Computed values

| Formula | Symmetry | Case | Theory | Remark | Result | experiment |
|---|---|---|---|---|---|---|
| Li7Ti16N24 | Pmmm | - | r2SCAN | - | bulk modulus 215 GPa | - |
| N$_{5}$TaZr$_{4}$ | I4/mmm | - | r2SCAN | - | formation energy -1.7 eV/atom | - |
| BeCsH$_{5}$Si | Pnnm | neutral Si monovacancy (VSi), under silicon-rich conditions | r2SCAN | - | formation energy 0.1 eV | - |
| BiHf$_{16}$O$_{48}$RhTi$_{6}$ | Cmmm | - | r2SCANh | - | magnetic moment 0.0 μB/atom | - |
| C$_{8}$CuGe$_{4}$Se$_{8}$Ta$_{16}$ | P6$_{3}$/mmc | - | r2SCAN | - | magnetic moment 0.0 μB/atom | - |
| AlInPd$_{4}$ | Pmn2$_{1}$ | (120) facet | r2SCAN | - | adsorption energy of whole H2 in r2SCAN -0.27 eV | - |
| PtTb6I10 | P-1 | - | the study of doping limits (r2SCAN+rVV10, against HSE06's band edges) | - | p-type doping limit above the valence-band top -0.60 eV; n-type doping limit below the conduction-band bottom -0.60 eV | - |
| As$_{4}$Sc$_{3}$Ti | R$\bar{3}$m | - | r2SCAN | - | bulk modulus 98 GPa | - |
| GeSi | I$\bar{4}$m2 | - | r2SCAN | - | magnetic moment 0.0 μB/atom | - |
| ferroelectric orthorhombic HfO$_{2}$ | - | NM calculation | r2SCAN | - | density 10.47 g/cm³; cohesive energy 7.80 eV/atom | HfO2 (phase not stated): cohesive energy 7.98 eV per atom (atomization enthalpy at 298 K, from measured heats, thermochemical cycle); HfO2 (tetragonal, P42/nmc): density 10.01 g/cm³ (theoretical density) |
| BiI$_{4}$Mg$_{2}$Sb$_{3}$ | R3m | - | HSE06+D3 | - | formation energy -0.6 eV/atom | - |
| CeRhPd6 | P4/mmm | - | r2SCAN | - | volume 16 Å³/atom | - |
| La$_{5}$O$_{12}$Y$_{3}$ | P3m1 | O monovacancy (VO) | the study of a defect (r2SCAN, against HSE06's band edges) | - | mid-gap formation energy of an O vacancy at the oxygen-poor limit -2.53 eV | - |
| wurtzite AlP | P63mc | (10-13) surface | r2SCAN | - | surface energy 1.2 J/m2 | - |
| La$_{2}$O$_{3}$Y | P$\bar{3}$m1 | - | r2SCAN+rVV10 | - | magnetic moment 0.0 μB/atom | - |
| Sr2YSe3 | I4/mmm | - | r2SCAN+rVV10 | - | magnetic moment 0.0 μB/atom | - |
| OReTc$_{3}$ | P$\bar{3}$m1 | - | r2SCAN | - | formation energy -0.5 eV/atom | - |
| MgMoO$_{4}$ | P$\bar{1}$ | - | r2SCAN | - | formation energy -2.5 eV/atom | MgMoO4 (C2/m): formation enthalpy -335.5 kcal/mol, or -2.425 eV/atom (298 K) |
| NTi$_{2}$Zr | Cmmm | (041) facet | r2SCAN | - | work function 2.9 eV | - |
| Hg32Be6RuSbSe40 | P2 | - | r2SCAN+rVV10 | - | volume 27 Å³/atom | - |
| K$_{2}$O$_{3}$Pb$_{2}$ | I2$_{1}$3 | (301) facet, against: GaAs | r2SCAN+rVV10 | from the mean of two faces 0.3 eV apart; about 1.0 eV more on a face of like energy | semilocal ionisation energy 3.14 eV; semilocal electron affinity 1.26 eV | - |
| N$_{17}$O$_{4}$Zr$_{19}$ | P3m1 | - | PBEsol | - | formation energy -2.1 eV/atom | - |
| BaCaF$_{10}$Y$_{2}$ | Cc | - | r2SCAN+rVV10 | - | shear modulus 38 GPa; Young's modulus 100 GPa | - |
| Hf$_{8}$N$_{7}$Pt$_{2}$ | R3m | (0001) facet | r2SCAN | - | adsorption energy of F by r2SCAN -0.08 eV | - |
| NbRu$_{2}$Sn | I4/mmm | - | r2SCAN | - | formation energy -0.3 eV/atom | - |
| AlHf$_{2}$Pt$_{2}$Sb | I$\bar{4}$2d | - | r2SCAN | - | magnetic moment 0.0 μB/atom | - |
| BaGaO$_{3}$ScSnSr | Pbcm | - | r2SCAN | - | volume 19 Å³/atom | - |
| AuIn3O6 | P-1 | - | r2SCAN | - | shear modulus 62 GPa; Young's modulus 166 GPa | - |
| BaCN2 | Pa-3 | - | r2SCAN+rVV10 | - | shear modulus 14 GPa; Young's modulus 39 GPa | - |
| Y2CuAu3 | Cm | - | r2SCAN | - | formation energy -0.7 eV/atom | - |
| Fe$_{9}$Ga | P4/m | (312) facet | r2SCAN | - | surface energy 2.4 J/m2 | - |
| Mg3Pt | P63cm | - | r2SCAN | - | volume 19 Å³/atom | Mg3Pt (P63/mmc): volume 18.87 Å³/atom (diffraction) |